Calculations on Fe₅Co₄Ni in Cmmm, no. 65 (under biaxial strain of +0.8% in the (001) plane) with DFT-PBEsol yield a magnetic moment per atom of 2.11 Bohr magnetons per atom. When unstrained Fe5Co4Ni (alloy, Im-3m) is measured, the saturation moment per atom is 2.126 μB (300 K, VSM saturation at room temperature).

With DFT-PBE, we obtain for BaSrTi₂O₆ in Pmm2, no. 25 an average electron effective mass of 0.63 m0.

With DFT-PBEsol, we obtain for HgCr2S4 in Fd-3m (-3% uniaxial strain along [001], other dimensions held) a ⟨d_NN⟩ of 2.371 Å, a minimum first-shell distance around Cr of 2.355 Å and a distance from Cr to its farthest first-shell neighbor of 2.367 Å.

With PET-OMAD-S (machine-learned potential), we obtain for ordered Ga₀.₅Al₀.₅Sb in C2/m, no. 12 a volume per atom of 22.7 Å3/atom.

Calculations on InGaZnO₄ in R3m, no. 160 (uniaxial strain ∥ [0001]: -1.5%, transverse dimensions constant) with DFT-PBEsol yield a ⟨d_NN⟩ of 1.973 Å, a minimum first-shell distance around Ga of 1.916 Å and a distance from Ga to its farthest first-shell neighbor of 1.956 Å.

Calculations on Ga4N3As in Pmm2 with GFN1-xTB (tight binding) yield a volume per atom of 15.2 Å3/atom.

With DFT-PBEsol, we obtain for YInO₃ in R32, no. 155 a volume per atom of 13.6 Å3/atom. As measured, YInO3 (P63cm) has a volume of 13.86 Å³/atom (diffraction).

Calculations on beta-Sn₃N₄ in P6₃/m, no. 176 with DFT-PBEsol yield a lowest q = 0 optical phonon frequency ν_opt (minus sign if imaginary) of 32.20 1/cm.

Calculations on LiCa3MgB3N6 in R-3m with DFT-PBEsol yield a volume per atom of 11.8 Å3/atom.

Calculations on ZrGeO₄ in P4̄m2, no. 115 with DFT-PBE yield an average electron effective mass of 0.26 m0.

With DFT-PBEsol, we obtain for Fe in Fm3̄m, no. 225 (remark: doubtful) a density of 9.368 g/cm^3. Experimentally, Fe (α (bcc), Im-3m) has a density of 7.86 g/cm³.

With AM05, we obtain for ordered Hf₀.₇₅Zr₀.₂₅Se₂ in P4̄2m, no. 111 an average electron effective mass of 0.37 m0.

Calculations on a sheet of PtSe2 (on the lattice of PtS2) with DFT-HSE06 yield an E_vac − E_VBM of 5.71 eV.

Calculations on VOF₃ in P2₁/c, no. 14 (under biaxial strain of +0.75% in the (010) plane) with PBE+D3(BJ) yield a unit-cell edge length a of 4.887 Å, a cell length b of 12.46 Å, a unit cell dimension c of 4.827 Å, a density of 2.925 g/cm^3, a ⟨d_NN⟩ of 1.714 Å and a minimum first-shell distance around V of 1.572 Å. As measured, VOF3 (P21/c) has a = 5.569, b = 5.007, c = 9.341 Å (single crystal, single-crystal X-ray diffraction, on the paper's own axes). As measured, unstrained VOF3 (phase not stated) has a density of 2.459 g/cm³ (293 K, pycnometry).

Calculations on wurtzite CdSe with PBE+D3 yield a volume per atom of 28.7 Å3/atom. As measured, it has a volume of 28.05 Å³/atom (diffraction).

With DFT-PBEsol, we obtain for rutile SnO₂ in P4₂/mnm, no. 136 ((001) plane strained biaxially by +1.6%, remaining dimensions unchanged) a lowest q = 0 optical phonon frequency ν_opt (minus sign if imaginary) of 123.3 1/cm.

Calculations on a nanosheet of TaMoO₄ (biaxially strained in plane by +1.5%) with DFT-PBEsol yield a ⟨d_NN⟩ of 2.054 Å, a vertical height h between the lowest and highest atoms of 2.362 Å, a minimum first-shell distance around O of 2.052 Å and a distance from O to its farthest first-shell neighbor of 2.076 Å.

Calculations on TiTaRu₂ in P4/mmm, no. 123 ((110) plane strained biaxially by +2%, remaining dimensions unchanged) with AM05 yield a density of states within about 0.2 eV of the Fermi energy of 0.821 states/eV per atom, an average Fermi velocity of 3.401 10⁵ m/s, an elastic strain energy of 19.21 meV/atom and an average in-plane normal stress (+ tensile, − compressive) of 10.15 GPa.

With Stillinger-Weber (force field), we obtain for Cd₃HgZn₂Se₆ in P3m1, no. 156 ((0001) plane strained biaxially by +1.5%, remaining dimensions unchanged) an elastic strain energy of 5.164 meV/atom and an average in-plane normal stress (+ tensile, − compressive) of 2.068 GPa.

Calculations on CuAl₃ in R3̄m, no. 166 with SevenNet-0 (machine-learned potential) yield a ΔE_f of -0.06 eV/atom.

With DFT-PBE, we obtain for PtCu2 in P-3m1 (on the lattice of PtNi2) a ⟨d_NN⟩ of 2.537 Å and an average Cu-site bond length (12 nearest neighbors) of 2.614 Å.

With DFT-PBE, we obtain for a nanosheet of TiNBr a unit-cell edge length a of 3.378 Å, a cell length b of 3.954 Å, a ⟨d_NN⟩ of 2.216 Å and a vertical height h between the lowest and highest atoms of 5.508 Å.

Calculations on CuAlSSe in R3m, no. 160 with DFT (LDA) (remark: doubtful: the gap is so narrow that the bands may be inverted) yield an average electron effective mass of 0.15 m0.

Calculations on a sheet of Mo2SSe3 with RPBE (remark: doubtful) yield an E_vac − E_VBM of 5.15 eV.